- Sr$_3$Ca$_2$Au in Immm: r2SCAN real permittivity ε′ at 633 nm -7.9, ε$_2$ at 633 nm 4.6
- Mg$_6$Pd$_5$Zn in Immm: r2SCAN imaginary part of the interband dielectric function at 3 eV 6.9, imaginary part of the interband dielectric function at 5 eV 3.5
- RbKAl$_2$Sn$_2$ in P4mm: r2SCAN ΔH$_f$ -0.22 eV/atom
- Ba$_3$Pd$_2$Bi$_7$ in Cmmm: r²SCAN+rVV10 Ba 5d PDOS at E$_F$ (states/eV/Ba atom) 0.38, Pd 4d PDOS at E$_F$ (states/eV/Pd atom) 0.37, Bi 6s PDOS at E$_F$ (states/eV/Bi atom) 0.053, Bi 6p PDOS at E$_F$ (states/eV/Bi atom) 0.61
- Sr2CaP2 in Ibam: r²SCAN+rVV10 C44 21.2 GPa, C55 20.8 GPa, C66 21.4 GPa
- Ag2Au7Ge2 in Immm: r2SCAN imaginary part of the interband dielectric function at 3 eV 7.3, imaginary part of the interband dielectric function at 5 eV 5.5
- CsMnPuCl$_6$ in P312: r²SCAN+U average Bader charge of Cs 0.91 e, average Bader charge of Mn 1.47 e, average Bader charge of Pu 2.07 e, average Bader charge of Cl -0.74 e
- FeCrN$_2$ in I$\bar{4}$2d: r2SCAN unscreened intraband plasma energy 2.33 eV, lowest bare plasma energy over all polarisations 2.11 eV, position of the lowest plasmon resonance 10.32 eV, opaque-surface solar absorptance α$_{sol}$ 57 %, visible transmittance T$_{vis}$ at a film thickness of 10 nm 34 %, bandwidth of hyperbolic dispersion 0.00 eV
- Sc$_3$Pd$_2$Al$_4$ in C2/m: r2SCAN C44 62.5 GPa, C55 70.1 GPa, C66 64.1 GPa, C15 -16.9 GPa, C25 -13.2 GPa, C35 -14.9 GPa
- CrPd$_{14}$Sn in P4/mmm: r2SCAN maximum ρλ over the transport axes 11.2 ×10⁻¹⁶ Ω m², transport spin polarization -1 %
- YCo$_4$B in P6/mmm: r2SCAN site-resolved magnetic moment (B) -0.08 μ_B
- Sc$_3$Sb in Pmmn: r2SCAN average volume of scandium atoms by Bader partitioning 17.2 Å^3, average volume of antimony atoms by Bader partitioning 38.2 Å^3
- Tl$_2$CrS$_3$ in C2/c: r²SCAN+rVV10 shifted to the HSE06 gap long-wavelength refractive index 3.33, high-frequency dielectric constant 11.1, RI at 589 nm 3.33, Δn (long-wavelength limit) 0.441, optical anisotropy Δn (589 nm) 0.559, direct-transition absorption onset at α = 1 × 10⁴ cm⁻¹ 0.98 eV
- NbO$_2$ in P2$_1$/c: r2SCAN band-gap shift per unit pressure -9.5 meV/GPa, theoretical volume deformation potential of the band gap a$_V$ 1.59 eV, theoretical V(∂E$_g$^dir/∂V) 1.31 eV, inverse volume compressibility 166 GPa [experiment: NbO2 (distorted rutile (alpha), I41/a): bulk modulus = 236 GPa (single crystal, ultrasonic measurements)]
- TiV2Ni in P4mm: r2SCAN real permittivity ε′ at 633 nm -4.6, ε$_2$ at 633 nm 25
- La2ZnP4 in P-4m2: r2SCAN normalized first moment of the occupied P 3p projected density of states about E$_F$ -2.22 eV
- CaLa$_2$PtAl$_3$Ge$_2$ in Amm2: r2SCAN Ge 4p PDOS at E$_F$ (states/eV/Ge atom) 0.16
- Nb$_5$Al$_2$Sb in I4/mcm: r2SCAN niobium 4d occupation number per atom 4.3, normalized first moment of the occupied Nb 4d projected density of states about E$_F$ -2.08 eV, aluminum 3p occupation number per atom 2.2, normalized first moment of the occupied Al 3p projected density of states about E$_F$ -2.76 eV, antimony 5s occupation number per atom 1.3, normalized first moment of the occupied Sb 5s projected density of states about E$_F$ -10.82 eV
- TaNiB in Cmcm: r2SCAN G 165 GPa, E-modulus 411 GPa, Poisson's ratio 0.25, ρ 12.6 g/cc, inverse volume compressibility 273 GPa, universal anisotropy index A^U 0.37
- Fr$_2$Hg$_3$Ge$_2$S$_8$ in P$\bar{1}$: r²SCAN+rVV10 volume per atom 28.3 Å3/atom
- CdAsCl in P2$_1$/m: HSE06 theoretical smallest valence-to-conduction band separation at the same k-point 1.09 eV, theoretical fundamental gap including spin–orbit effects 0.72 eV
- TiTa$_4$Fe$_5$ in P4/mmm: r2SCAN optical reflectivity R at 450 nm 53 %, optical reflectivity R at 550 nm 52 %, optical reflectivity R at 633 nm 55 %, optical reflectivity R at 650 nm 55 %
- FeAl6Si2 in P-62m: r2SCAN magnetic moment per atom 0.00 μB/atom
- Mn$_3$(SeO$_3$)$_4$ in P$\bar{1}$: r²SCAN+U+rVV10 m*$_e$ (∥ layers) 5.7 m₀, electron effective mass for density of states calculations 3.1 m₀, effective DOS N$_c$ (T = 300 K) 1.4e+20 cm⁻³, energy of the next same-spin conduction band above the lowest conduction band 0.07 eV, spin splitting between the conduction band edges 1.81 eV, hole effective mass 7.1 m₀
- CuZnCr$_4$S$_8$ in F$\bar{4}$3m: r2SCAN bulk modulus 96 GPa
- Ag$_3$Ga$_2$Al$_4$ in P$\bar{1}$: r2SCAN silver 4d occupation number per atom 9.7, normalized first moment of the occupied Ag 4d projected density of states about E$_F$ -5.77 eV, gallium 4s occupation number per atom 1.2, normalized first moment of the occupied Ga 4s projected density of states about E$_F$ -6.03 eV, gallium 4p occupation number per atom 2.3, normalized first moment of the occupied Ga 4p projected density of states about E$_F$ -4.18 eV
- Tl2CeU2Se6 in C2/m: r²SCAN+rVV10 magnetic moment per atom 0.55 μB/atom
- Ca$_3$ZnGa$_2$ in Cmmm: r2SCAN ΔH$_f$ -0.40 eV/atom
- Cr4MnGa in C2/m: r2SCAN ΔH$_f$ -0.03 eV/atom
- Cu$_2$AgAu$_3$ in P4/mmm: r2SCAN optical reflectivity R at 450 nm 50 %, optical reflectivity R at 550 nm 62 %, optical reflectivity R at 633 nm 77 %, optical reflectivity R at 650 nm 81 %
- CaAg$_2$O$_4$ in I4$_1$/a: r²SCAN shifted to the HSE06 gap long-wavelength refractive index 2.58, high-frequency dielectric constant 6.64, RI at 589 nm 2.83, Δn (long-wavelength limit) 0.340, optical anisotropy Δn (589 nm) 0.411, direct-transition absorption onset at α = 1 × 10⁴ cm⁻¹ 2.72 eV
- Ba$_2$CoGe$_2$O$_7$ in P$\bar{4}$2$_1$m: r²SCAN+U barium 5p occupation number per atom 5.9, Ba 5p-band center vs. VBM (occupied states) -11.24 eV, cobalt 3d occupation number per atom 7.2, Co 3d-band center vs. VBM (occupied states) -2.50 eV, germanium 4s occupation number per atom 0.5, Ge 4s-band center vs. VBM (occupied states) -7.64 eV